First-principles data

NaHgF$_{3}$ (R3c, No. 161) by DFT-PBEsol -> unit-cell edge length a 5.861 Å, cell parameter along the c axis 15.17 Å, density 6.193 g/cm3, mean distance to the closest neighbouring atom 2.263 Å
C8H6BrN3O2 (P-1), at 4 GPa by r2SCAN+D3(BJ) -> atomic volume 9.0 Å3/atom; vs measured: C8H6BrN3O2 (P-1) at ambient pressure: volume 11.27 Å³/atom (298 K, diffraction)
Ba$_{2}$ScMoO$_{6}$ (Fm$\bar{3}$m, No. 225) by DFT-PBEsol -> theoretical band gap 0.00 eV
C₁₂H₁₆Cl₂AuN₄O₂ (No. 2), (001) biaxial strain, ε = -0.8% by rVV10 -> atomic volume 9.9 Å3/atom
MgSc$_{2}$HfO$_{6}$ (R$\bar{3}$, No. 148) by hybrid DFT (HSE06) -> m$_{e}$* 2.35 m_e
MnCu$_{3}$Te$_{4}$ (P$\bar{4}$3m, No. 215) by DFT (r2SCAN) (remark: doubtful) -> ΔH$_{f}$ -0.20 eV atom⁻¹
PbZn2O3 (Immm) by hybrid DFT (HSE06) -> isotropic aggregate V$_{S}$ 2.430 km/s, θ$_{D}$ from the mean sound velocity 348.6 K
PbHg$_{2}$Te$_{3}$ (P$\bar{3}$m1, No. 164), under 3 GPa by hybrid DFT (HSE06) -> atomic volume 28.4 Å3/atom